Calculated properties

A15 Nb3Ga (Pm-3n); DFT (PBE); calculated bandgap 0.00 eV [lab value: band gap 0 eV (A15, a metal, no gap)]
Si; revTPSS; calculated bandgap 0.59 eV [lab value: band gap 1.12 eV (diamond cubic, 300 K, absorptance spectroscopy with Tauc analysis)]
ZnCdIn4O8 (F-43m); HSE06@PBE; calculated bandgap 2.60 eV
(112̄0) GaAlAsSb surface (R3m), 8.3-Å-thick slab; DFT (PBEsol); calculated bandgap 0.75 eV